{"compound": "Sb4GaVO10", "space_group": "Cm", "system": "-0.8% biaxial strain in the (001) plane", "method": "LDA", "remark": "doubtful", "electron band mass [mₑ]": 3.07}
{"compound": "CGe3", "space_group": "No. 115", "method": "LDA", "G_Hill [GPa]": 79.96, "Hill-averaged Young's modulus [GPa]": 194.8, "C11 [GPa]": 227.8, "C12 [GPa]": 47.38, "C13 [GPa]": 72.57, "C33 [GPa]": 196.2}
{"compound": "O3Sc2", "space_group": "No. 167", "method": "PW91", "calculated band gap Eg [eV]": 4.1, "measured": "O3Sc2 (Ia-3): band gap 5.7 eV"}
{"compound": "SrPb", "space_group": "Cmcm", "system": "+1% uniaxial strain along [100]", "method": "GGA-PBEsol", "longest Sr bond length in the first coordination shell [Å]": 3.985, "strain averaged over the two transverse directions [%]": -0.237}
{"compound": "HfO8Si2Sn", "space_group": "No. 119", "method": "GGA-PBEsol", "directionally averaged hole effective mass (harmonic mean) [mₑ]": 2.173}
{"compound": "ordered Mg0.5Cd0.5S0.5Se0.5", "space_group": "No. 25", "method": "PET-OMat-S (machine-learned potential)", "enthalpy of formation [eV/atom]": -1.0}
{"compound": "Sc3Al2N5", "space_group": "C2/m", "system": "+1.5% biaxial strain in the (100) plane", "method": "GGA-PBEsol", "electron band mass [mₑ]": 0.32}
{"compound": "ordered Ga0.5Al0.5P", "space_group": "No. 115", "method": "GGA-PBEsol", "atomic volume [Å^3/atom]": 20}
{"compound": "Al3N4Y", "space_group": "No. 65", "method": "GGA-PBE", "calculated band gap Eg [eV]": 1.8}
{"compound": "ordered Mg0.25Zn0.75S0.75Te0.25", "space_group": "No. 156", "system": "uniaxial [11-20] strain of +1.5%", "method": "PBE+D3(BJ)", "atomic volume [Å^3/atom]": 23}
{"compound": "zinc-blende SZn", "space_group": "No. 216", "method": "GGA-PBE", "atomic volume [Å^3/atom]": 20, "measured": "volume 19.84 Å³/atom (diffraction)"}
{"compound": "CdO3Sn", "space_group": "No. 155", "method": "GGA-PBEsol", "C33 [GPa]": 203.8, "C44 [GPa]": 48.77, "Poisson's ratio (Voigt–Reuss–Hill average)": 0.356, "aggregate compressional wave velocity VP [km s⁻¹]": 5.505, "aggregate shear-wave velocity VS [km s⁻¹]": 2.605, "ΘD (elastic) [K]": 372.3, "measured": "CdO3Sn (perovskite structure, Pnma): longitudinal speed of sound 6.33 km/s (polycrystal), transverse speed of sound 3.38 km/s (polycrystal)"}
{"compound": "NaCl-type BrNa", "method": "LDA", "average ε∞": 3.070, "polarization-averaged long-wavelength refractive index": 1.752, "double refraction (ne − no)": 0.000, "measured": "electronic permittivity 2.62 (NaCl type), refractive index 1.642 (at 589 nm)"}
{"compound": "C3NbW2", "space_group": "No. 71", "method": "PET-OMAD-S (machine-learned potential)", "remark": "without LO-TO splitting", "highest optical phonon frequency at Γ [cm^-1]": 664}
{"compound": "O4TiV", "space_group": "No. 65", "method": "r²SCAN", "electronic DOS in a window of about ±0.2 eV centered on the Fermi energy [states/eV per atom]": 0.440, "spin polarisation of the electronic states near the Fermi level [%]": 100, "maximum spin magnetic moment on a single atom [μ_B]": 0.845}
{"compound": "Al2CO", "space_group": "P3m1", "system": "on the lattice of Ga2CO", "method": "HSE", "calculated min. direct gap [eV]": 0.232}
{"compound": "C15 Cu2Mg", "system": "at p = 10 GPa", "method": "GGA-PBEsol", "electronic DOS in a window of about ±0.2 eV centered on the Fermi energy [states/eV per atom]": 0.407, "m.p. [K]": 1391, "measured": "Cu2Mg (C15, Fd-3m) at ambient pressure: melting point 820 °C, or 1093 K"}
{"compound": "GeLi2MgO4", "space_group": "No. 12", "method": "r²SCAN", "remark": "doubtful: it includes the strain energy of another functional's geometry", "enthalpy of formation [eV/atom]": -2.4}
{"compound": "Co2Ir", "space_group": "No. 156", "system": "ε_biax = -3% in the (0001) plane, all other strains zero", "method": "GGA-PBE", "magnetization M [μB/atom]": 0.0}
{"compound": "ordered Mg0.5Zn0.5O", "space_group": "No. 123", "system": "uniaxial ε_[100] = +2%, ε⊥ = 0", "method": "LDA (VWN)", "electron band mass [mₑ]": 0.25}
{"compound": "AgCl2Li", "space_group": "No. 123", "method": "PET-MAD-S 1.6 (machine-learned potential)", "enthalpy of formation [eV/atom]": -1.3}
{"compound": "Ir2MoTa", "space_group": "No. 123", "method": "MACE-MPA-0 (machine-learned potential)", "lowest zone-center optical phonon frequency (negative if imaginary) [cm^-1]": 67.40}
{"compound": "spinel Cr2S4Zn", "method": "PET-OMat-S (machine-learned potential)", "enthalpy of formation [eV/atom]": -0.8}
{"compound": "KI", "space_group": "P63/mmc", "system": "at 1 GPa", "method": "HSE06@PBE", "calculated band gap Eg [eV]": 4.8, "measured": "KI (B1 (NaCl-type), Fm-3m) at ambient pressure: band gap 6.2 eV"}